DFT results

rev-vdW-DF2 gives GeS in R3m, rhombohedral (-1% isotropic strain within the (0001) plane) a min. optical phonon freq. at Γ (imag. as negative) of 131.2 cm^-1.

MACE-MPA-0 (machine-learned potential) gives PtNi3GeSi3 in Pm, monoclinic a V/N of 13.3 Å^3/atom.

DFT (r2SCAN) predicts that PbGe2C3 in P3m1, trigonal (lattice fixed to that of PbSi2C3) has a calculated direct gap Eg,dir of 1.272 eV.

DFT (PBEsol) predicts that CaAu2O4 in I41/a has a conduction-band effective mass of 2.47 m₀.

DFT (PBEsol) predicts that Co2Cu in I4/mcm has a V/N of 11.3 Å^3/atom.

In the lab, unstrained GeO2 (alpha-quartz type, P3221) shows a = 4.987, c = 5.652 Å (300 K, diffraction). In the lab, unstrained GeO2 (hexagonal quartz-like, P3121) shows a density of 4.28 g/cm³. DFT (PBE) predicts that alpha-quartz GeO2 in P3221 (+2% biaxial strain in the (10-10) plane) has a c-axis length of 5.881 angstrom, a ρ_calc of 3.928 g/cc, an average nearest-neighbour interatomic distance of 1.768 angstrom, a shortest Ge–neighbor distance in the first coordination shell of 1.767 angstrom, a d_max from Ge to its first coordination shell of 1.773 angstrom and an out-of-plane strain ε⊥ for the (10-10) orientation of -1.360 %.

r2SCAN+rVV10 gives ordered Ge0.5Si2Sn0.5C2 in P3m1, trigonal (under 4 GPa) a V/N of 12.7 Å^3/atom.

DFT (PBEsol) gives ordered Ge2.5Si0.5N4 in Pm, monoclinic (+1% isotropic strain within the (100) plane) an E(ε) − E(0) of 2.642 meV/atom and a mean in-plane stress (negative in compression) of 3.467 GPa.